{"compound": "cubic Gd3Al5O12", "space_group": "Ia-3d", "method": "PBEsol", "average volume per atom [Å³ per atom]": 11.0}
{"compound": "Ga2Al3PAs4", "space_group": "Imm2", "method": "LAK", "directional harmonic mean hole mass ⟨1/mh*⟩⁻¹ [m₀]": 0.259}
{"compound": "Cs2AgBiCl6 double perovskite", "space_group": "Fm-3m", "system": "-1.5% biaxial strain in the (001) plane", "method": "PBEsol", "average volume per atom [Å³ per atom]": 29.9, "measured": "unstrained Cs2AgBiCl6 (Fm-3m): volume = 31.43 Å³/atom (293 K, diffraction)"}
{"compound": "tetragonal Ag2AlGaS4", "space_group": "I-4", "method": "r2SCAN", "mass per unit volume [g/cm^3]": 4.290, "average nearest-neighbor distance ⟨dNN⟩ [angstrom]": 2.336, "unit-cell edge length a [angstrom]": 5.738, "c-axis length [angstrom]": 10.36, "mean distance between the sulfur site and the 4 closest atoms [angstrom]": 2.415}
{"compound": "orthorhombic CuBiO2", "space_group": "Pma2", "method": "LDA", "remark": "doubtful", "me* [m₀]": 0.55}
{"compound": "rhombohedral WO3", "space_group": "R-3c", "system": "keeping the TeO3 lattice", "method": "PET-MAD-S 1.6 (machine-learned potential)", "B0 [GPa]": 86, "measured": "unstrained WO3 (P21/c): bulk modulus = 27 GPa"}
{"compound": "B2 PbTe", "system": "P = 4.5 GPa", "method": "GFN1-xTB (tight binding)", "average volume per atom [Å³ per atom]": 24.6, "measured": "PbTe (Fm-3m) at ambient pressure: volume = 33.73 Å³/atom (diffraction)"}
{"compound": "monoclinic CH7N7O4", "space_group": "Pc", "system": "+1.5% (001) biaxial strain", "method": "B3LYP", "calculated energy gap [eV]": 4.19}
{"compound": "GeClBr", "space_group": "C2/m", "system": "at 6 GPa", "method": "rev-vdW-DF2", "directional harmonic mean hole mass ⟨1/mh*⟩⁻¹ [m₀]": 0.608}
{"compound": "rhombohedral Ra4SrTe5", "space_group": "R-3m", "method": "PET-MAD-S 1.6 (machine-learned potential)", "Voigt–Reuss–Hill shear modulus [GPa]": 13.95, "E_VRH [GPa]": 35.51, "C11 [GPa]": 44.37, "C12 [GPa]": 14.07, "C13 [GPa]": 20.15, "C33 [GPa]": 37.35}
{"compound": "C10H20MgO12", "space_group": "P-1", "system": "at 1.5 GPa", "method": "DD-r²SCANH", "calculated energy gap [eV]": 6.07}
{"compound": "hexagonal Be3N2", "space_group": "P6_3/mmc", "system": "-1.5% (0001) biaxial strain", "method": "HSE06", "me* [m₀]": 0.34}
{"compound": "monoclinic AlGaNb2O8", "space_group": "Cm", "system": "uniaxially strained by +1% along [001]", "method": "r2SCAN", "unit-cell edge length a [angstrom]": 12.29, "b lattice parameter [angstrom]": 3.777, "c-axis length [angstrom]": 6.622, "mass per unit volume [g/cm^3]": 4.667, "average nearest-neighbor distance ⟨dNN⟩ [angstrom]": 1.875, "shortest center-to-vertex distance in the O coordination polyhedron [angstrom]": 1.796}
{"compound": "tetragonal Sc2FeIn", "space_group": "P4/mmm", "method": "AM05", "calculated energy gap [eV]": 0.00}
{"compound": "monoclinic CoSe2", "space_group": "C2/m", "system": "P = 9 GPa", "method": "r2SCAN", "unit-cell edge length a [angstrom]": 17.52, "b lattice parameter [angstrom]": 3.469, "c-axis length [angstrom]": 4.707, "mass per unit volume [g/cm^3]": 7.556, "average nearest-neighbor distance ⟨dNN⟩ [angstrom]": 2.301, "shortest center-to-vertex distance in the Se coordination polyhedron [angstrom]": 2.279, "measured": "CoSe2 (trogtalite, Pa-3) at ambient pressure: density = 7.162 g/cm³ (298 K, X-ray cell volume)"}
{"compound": "monoclinic Rb2Se5", "space_group": "C2/m", "method": "HSE06", "calculated energy gap [eV]": 1.75}
{"compound": "monoclinic Ga2Al4N3P3", "space_group": "Cm", "method": "PET-OMAD-S (machine-learned potential)", "Voigt–Reuss–Hill shear modulus [GPa]": 61.26, "E_VRH [GPa]": 156.7, "Poisson's ratio (Voigt–Reuss–Hill average)": 0.279, "estimated Vickers hardness (empirical correlation) [GPa]": 9.250, "polycrystalline longitudinal elastic wave velocity vl [km s⁻¹]": 7.528, "transverse acoustic velocity vT in polycrystalline form [km s⁻¹]": 4.168}
{"compound": "cubic MgTiIrAl", "space_group": "F-43m", "method": "r2SCAN", "average volume per atom [Å³ per atom]": 15.0}
{"compound": "orthorhombic Sr3CaO4", "space_group": "Cmmm", "method": "PBEsol", "directional harmonic mean hole mass ⟨1/mh*⟩⁻¹ [m₀]": 0.816, "Voigt–Reuss–Hill shear modulus [GPa]": 62.95, "E_VRH [GPa]": 155.5, "Poisson's ratio (Voigt–Reuss–Hill average)": 0.235, "polycrystalline longitudinal elastic wave velocity vl [km s⁻¹]": 6.202}
{"compound": "TaNbCo3Cu", "space_group": "R3m", "method": "r²SCAN+rVV10", "remark": "doubtful: a missing or small moment may come from starting with too little spin, or none", "formation energy from the elements [eV per atom]": 0.02}
{"compound": "orthorhombic Mn2Co3Au3", "space_group": "Pmmm", "method": "r2SCAN", "formation energy from the elements [eV per atom]": -0.08}
{"compound": "monoclinic NbMoCo", "space_group": "P2/m", "method": "HSE06", "calculated energy gap [eV]": 0.00}
{"compound": "tetragonal LaCoNb2O7Br", "space_group": "P4/mmm", "method": "PET-OMat-S (machine-learned potential)", "Voigt–Reuss–Hill shear modulus [GPa]": 46.82, "E_VRH [GPa]": 125.6, "C11 [GPa]": 234.4, "C12 [GPa]": 37.55, "C13 [GPa]": 101.4, "C33 [GPa]": 259.9}
{"compound": "Sr2SiGeH12", "space_group": "R-3m", "system": "-1.2% biaxial strain in the (0001) plane", "method": "r2SCAN", "directional harmonic mean hole mass ⟨1/mh*⟩⁻¹ [m₀]": 0.784, "E_strain [meV/atom]": 1.178, "mean biaxial stress (tension positive) [GPa]": -1.296}
{"compound": "triclinic C12H12Br2Cl2CuN2", "space_group": "P-1", "system": "-1.5% (001) biaxial strain", "method": "rVV10", "magnetic moment per atom [μ_B/atom]": 0.03}
{"compound": "monoclinic HfTiS3Se", "space_group": "Cm", "method": "PET-MAD-S 1.6+D3(BJ) (machine-learned potential)", "lowest q = 0 optical phonon frequency ν_opt (minus sign if imaginary) [cm⁻¹]": 50.47}
{"compound": "alpha-CV2", "system": "uniaxially strained by -1% along [100]", "method": "r2SCAN", "unit-cell edge length a [angstrom]": 4.469, "b lattice parameter [angstrom]": 5.769, "c-axis length [angstrom]": 5.015, "mass per unit volume [g/cm^3]": 5.851, "average nearest-neighbor distance ⟨dNN⟩ [angstrom]": 2.003, "shortest center-to-vertex distance in the V coordination polyhedron [angstrom]": 2.003, "measured": "CV2 (Pbcn): a = 4.57, b = 5.742, c = 5.026 Å (diffraction, on the paper's own axes); unstrained CV2 (phase not stated): density = 5.665 g/cm³ (X-ray)"}
{"compound": "N", "space_group": "C2/m", "system": "at 1 GPa", "method": "rev-vdW-DF2", "remark": "doubtful", "directional harmonic mean hole mass ⟨1/mh*⟩⁻¹ [m₀]": 4.582}
{"compound": "monoclinic Ge3Si2C", "space_group": "Cm", "method": "PBEsol", "formation energy from the elements [eV per atom]": 0.26}
{"compound": "orthorhombic Gd3Cd7", "space_group": "Cmmm", "method": "MACE-MPA-0 (machine-learned potential)", "remark": "without LO-TO splitting", "top zone-centre optical mode [cm⁻¹]": 128}
{"compound": "antiperovskite FeCo3N", "method": "HSE06", "remark": "doubtful: it includes the strain energy of another functional's geometry", "formation energy from the elements [eV per atom]": -0.07}
{"compound": "trigonal Fe7SnAl4", "space_group": "P-3m1", "method": "HSE06", "calculated energy gap [eV]": 0.00}